First-principles data

DFT (PBEsol) run on hcp metallic lithium finished: elastic stiffness constant C13 = 4.43 GPa, elastic stiffness constant C33 = 31.29 GPa, elastic stiffness constant C44 = 4.11 GPa, direction-averaged ωp = 6.532 eV, ħω_p,ab = 6.534 eV, c-axis unscreened plasma energy = 6.528 eV; vs measured: Li (Im-3m): plasma energy = 6.4 eV (Drude fit to optical data)
DFT (PBEsol) run on N₂TiZr (space group #166) finished: elastic stiffness constant C13 = 191.8 GPa, elastic stiffness constant C33 = 465.6 GPa, elastic stiffness constant C44 = 204.8 GPa, Poisson's ratio from the Hill-averaged bulk and shear moduli = 0.244, longitudinal acoustic velocity (polycrystalline average) = 8.750 km s⁻¹, transverse sound velocity vt of the polycrystalline aggregate = 5.093 km s⁻¹